First-principles data

Compound & Symmetry & System & experimental value & Theory & Result \\
\hline
LiZrIrSn & F-43m & - & - & vdW-DF-cx & calculated minimum direct band gap 1.965 eV \\
PbMg4Se5 & Imm2 & cell parameters taken from PbCd4Se5 & - & HLE17 & calculated minimum direct band gap 2.720 eV \\
ordered Hg0.5Zn0.5Se & Pmc21 & cell parameters taken from HgCdSe2 & - & HLE17 & calculated minimum direct band gap 0.476 eV \\
In2Te2BrI & Cm & - & - & RS-DDH & calculated minimum direct band gap 2.416 eV \\
GeSi2 & P-3m1 & - & - & GW (G0W0 from HSE06) & calculated minimum direct band gap 2.163 eV \\
MgPb2Se3 & P-3m1 & -2.4% (0001) biaxial strain & - & B3LYP & calculated minimum direct band gap 1.656 eV \\
CaWO4 & I41/a & +1.5% [001] uniaxial strain & - & r²SCAN & calculated minimum direct band gap 4.615 eV \\
cristobalite-type AlPO4 & I-4 & +1.5% [100] uniaxial strain & - & N12-SX & calculated minimum direct band gap 7.642 eV; E_strain 0.131 meV atom⁻¹; axial stress under uniaxial loading (tensile positive) 0.763 GPa \\
Sr2OBrI & C2/m & - & - & HSE06 & calculated minimum direct band gap 4.801 eV \\
TiS3 & Cmcm & -1.5% biaxial strain in the (010) plane & unstrained TiS3 (P21/m): band gap 0.9 eV (77 K, photocurrent spectroscopy) & MGGAC & calculated minimum direct band gap 0.571 eV \\
ordered Sc0.5Ga0.5N & R-3m & -2% [0001] uniaxial strain & - & TM & calculated minimum direct band gap 2.911 eV \\
Ti2CN4 & P-3m1 & - & - & HSE06 & calculated minimum direct band gap 2.623 eV \\
Mg2ZnAs2 & P3m1 & - & - & HSE06 & calculated minimum direct band gap 1.455 eV \\
CdI2-type SnSe2 & - & sheared by +2.25% between the [11-20] and [0001] axes & unstrained SnSe2 (CdI2 type (C6), P-3m1): smallest direct gap 1.62 eV (direct transition, optical absorption) & optB88-vdW & calculated minimum direct band gap 0.448 eV \\
B4P2AsSb & R3m & at a pressure of 3 GPa & - & r²SCAN & calculated minimum direct band gap 1.877 eV \\
wurtzite AlN & P63mc & +4.5% shear strain between [1-100] and [11-20] & unstrained AlN (wurtzite, P63mc): band gap 6.2 eV (298 K) & HSE06 & calculated minimum direct band gap 5.604 eV \\
Pb3Sn2SeTe4 & I4mm & - & - & r²SCAN & calculated minimum direct band gap 0.440 eV \\
InAl4P3As2 & Imm2 & - & - & r2SCAN+D4 & calculated minimum direct band gap 1.945 eV \\
3R-WS2 & R3m & - & smallest direct gap 2.06 eV (3R, 77 K, A exciton transition energy, exciton binding not added) & r2SCAN+rVV10 & calculated minimum direct band gap 1.976 eV \\
α-GeTe & R3m & - & - & SCAN & calculated minimum direct band gap 0.508 eV \\
Ca2AuSb & Fm-3m & - & - & r²SCAN & calculated minimum direct band gap 0.515 eV \\
Al4NAs2P & I-4 & - & - & HSE06 & calculated minimum direct band gap 1.629 eV \\
PbMg4Te2Se3 & Cm & - & - & GW (G0W0 from PBEsol) & calculated minimum direct band gap 2.965 eV \\
MgZnO2 & R3m & +1% biaxial strain in the (0001) plane & MgZnO2 (alloy, P63mc): band gap 4.5 eV (film) & GLLB-SC & calculated minimum direct band gap 3.831 eV \\
RbGeH2 & C2 & - & - & LDA & calculated minimum direct band gap 1.983 eV \\
CsYTe2 & R3m & - & - & M05 & calculated minimum direct band gap 3.389 eV \\
CsKSe & P4/nmm & cell parameters taken from CsKS & - & HSE06 & calculated minimum direct band gap 3.255 eV \\
Ga5C3N & P63mc & - & - & HSE06 & calculated minimum direct band gap 1.306 eV \\
SnGe5S2Te4 & Cm & - & - & GLLB-SC & calculated minimum direct band gap 0.848 eV \\
ordered Zn0.5Cd0.5SnP1.5As0.5 & P1 & - & - & r2SCAN+rVV10 & calculated minimum direct band gap 0.785 eV \\
BaS2 & I4/mcm & - & - & PBEsol+SOC & calculated minimum direct band gap 1.649 eV \\
KScS2 & R-3m & - & - & DD-r2SCANH & calculated minimum direct band gap 4.150 eV \\